{"formula": "Li5Ir2Ga3 intermetallic", "sg": "R-3m", "xc": "DFT (r2SCAN)", "ΔEf [eV per atom]": -0.44}
{"formula": "NaMo3Te3 (sodium molybdenum telluride)", "sg": "P63/m", "xc": "r2SCAN+rVV10", "volume [Å³/atom]": 24.4}
{"formula": "KFe2Se2", "sg": "C2/m", "xc": "r2SCAN+rVV10", "volume [Å³/atom]": 20.9}
{"formula": "LiVTcO4 (lithium vanadium technetium oxide)", "sg": "Cm", "xc": "r2SCAN+U", "largest local moment [μB]": 1.46, "μ0M [T]": 0.00, "ferromagnetic stabilization energy relative to the lowest competing magnetic order [meV per magnetic atom]": -134}
{"formula": "Ti3CuN (titanium copper nitride)", "sg": "Cmcm", "xc": "DFT (r2SCAN)", "magnetic moment per atom [μ_B/atom]": 0.00}
{"formula": "ZnHfN2 (zinc hafnium nitride)", "sg": "P3m1", "xc": "hybrid DFT (HSE06)", "calculated direct gap Eg^dir [eV]": 3.78}
{"formula": "Li3Ni2O2F3", "sg": "I4/mmm", "xc": "r2SCAN+U", "density [g/cm^3]": 4.37, "decomposition energy (negative if stable) [meV atom⁻¹]": 42}
{"formula": "FeScO3 (iron scandium oxide)", "sg": "R3m", "xc": "r2SCAN+U+rVV10", "magnetic moment per atom [μ_B/atom]": 0.00}
{"formula": "Na8Sr3MgNi4F24", "sg": "P1", "xc": "r2SCAN+U", "ΔEf [eV per atom]": -3.12}
{"formula": "Cs2NaSbF6", "sg": "P4/nmm", "xc": "r2SCAN+rVV10", "volume [Å³/atom]": 19.1}
{"formula": "RbAlTi2O6 (rubidium aluminum titanium oxide)", "sg": "Immm", "xc": "r2SCAN+rVV10", "density [g/cm^3]": 3.80, "decomposition energy (negative if stable) [meV atom⁻¹]": 30, "cohesive energy [eV per atom]": 6.33}
{"formula": "Rb2TlInTe4 (rubidium thallium indium telluride)", "sg": "I-4", "xc": "r2SCAN+rVV10", "ΔEf [eV per atom]": -0.71}
{"formula": "NaFeOF2", "sg": "Pna21", "xc": "r2SCAN+U", "density [g/cm^3]": 3.86, "decomposition energy (negative if stable) [meV atom⁻¹]": 83}
{"formula": "GdMgTl intermetallic", "sg": "P63mc", "xc": "DFT (r2SCAN)", "largest local moment [μB]": 7.31, "μ0M [T]": 0.00, "Fermi-level spin polarization magnitude [%]": 0.0, "ferromagnetic stabilization energy relative to the lowest competing magnetic order [meV per magnetic atom]": -17}
{"formula": "orthorhombic calcium chloride", "sg": "Pnnm", "xc": "hybrid DFT (HSE06)", "calculated electronic band gap [eV]": 7.03, "expt.": "band gap 10.5 eV (single crystal, XPS and quantum yield)"}
{"formula": "RbMg6Se6Br", "sg": "Imm2", "xc": "r2SCANh", "ΔEf [eV per atom]": -1.54}
{"formula": "Ga2(BO3)F3", "sg": "P31c", "xc": "hybrid DFT (HSE06)", "calculated direct gap Eg^dir [eV]": 6.51}
{"formula": "orthorhombic AgTaO3", "sg": "Cmcm", "xc": "DFT (r2SCAN)", "ΔEf [eV per atom]": -2.23}
{"formula": "Ti3Pd intermetallic", "sg": "Pm-3n", "xc": "DFT (r2SCAN)", "remark": "the magnetic order is undecided", "largest local moment [μB]": 0.44, "μ0M [T]": 0.09, "Fermi-level spin polarization magnitude [%]": 1, "ferromagnetic stabilization energy relative to the lowest competing magnetic order [meV per magnetic atom]": -6}
{"formula": "Sc(OH)2Br", "sg": "P63/mmc", "xc": "r2SCAN+rVV10", "magnetic moment per atom [μ_B/atom]": 0.00}
{"formula": "Na2Ti2TeO8", "sg": "C2/m", "xc": "r2SCAN+rVV10", "density [g/cm^3]": 4.05, "decomposition energy (negative if stable) [meV atom⁻¹]": 22, "cohesive energy [eV per atom]": 5.31}
{"formula": "LiRhIrSb (lithium rhodium iridium antimonide)", "sg": "P4/nmm", "case": "spin-restricted", "xc": "DFT (r2SCAN)", "rigidity modulus [GPa]": 73, "elastic modulus [GPa]": 193}
{"formula": "Lu2CoRhO6 (lutetium cobalt rhodium oxide)", "sg": "P21/c", "xc": "r2SCAN+U", "density [g/cm^3]": 9.61, "decomposition energy (negative if stable) [meV atom⁻¹]": 30}
{"formula": "Nb2Ru5SnB2", "sg": "P4/mbm", "xc": "DFT (PBE)", "density [g/cm^3]": 10.16, "decomposition energy (negative if stable) [meV atom⁻¹]": -34, "cohesive energy [eV per atom]": 6.76, "total DOS at the Fermi energy [per eV per atom]": 0.36}
{"formula": "MgCd2WO6 (magnesium cadmium tungsten oxide)", "sg": "C2/m", "xc": "HSEsol", "calculated electronic band gap [eV]": 3.75}
{"formula": "CoFeVO5 (cobalt iron vanadium oxide)", "sg": "P-1", "xc": "r2SCAN+U", "maximum spin polarization of the current over all directions [%]": 0.0, "largest altermagnetic splitting between spin-up and spin-down bands [eV]": 0.00, "average altermagnetic spin splitting [eV]": 0.000}
{"formula": "lanthanum metaborate", "sg": "P21", "xc": "DFT (PBE)", "density [g/cm^3]": 4.88, "decomposition energy (negative if stable) [meV atom⁻¹]": 24, "cohesive energy [eV per atom]": 6.91, "expt.": "LaB3O6 (monoclinic, C2/c): density 4.18 g/cm³ (single crystal)"}
{"formula": "Tl3OBr", "sg": "P63/mmc", "xc": "r2SCAN+rVV10", "ΔEf [eV per atom]": -0.78}
{"formula": "PaAs2 (protactinium arsenide)", "sg": "P4/nmm", "xc": "DFT (r2SCAN)", "volume [Å³/atom]": 21.8, "expt.": "volume 21.33 Å³/atom (diffraction)"}
{"formula": "LiCo2F5 (lithium cobalt fluoride)", "sg": "I41/amd", "xc": "r2SCAN+U", "density [g/cm^3]": 3.51, "decomposition energy (negative if stable) [meV atom⁻¹]": 84}
{"formula": "CaY2O4 (calcium yttrium oxide)", "sg": "Cmcm", "xc": "DFT (r2SCAN)", "magnetic moment per atom [μ_B/atom]": 0.00}
{"formula": "Ag5Zn2Fe3O10 (silver zinc iron oxide)", "sg": "C2/m", "xc": "PBE+U", "largest local moment [μB]": 3.82, "μ0M [T]": 0.18, "Fermi-level spin polarization magnitude [%]": 28, "ferromagnetic stabilization energy relative to the lowest competing magnetic order [meV per magnetic atom]": -15}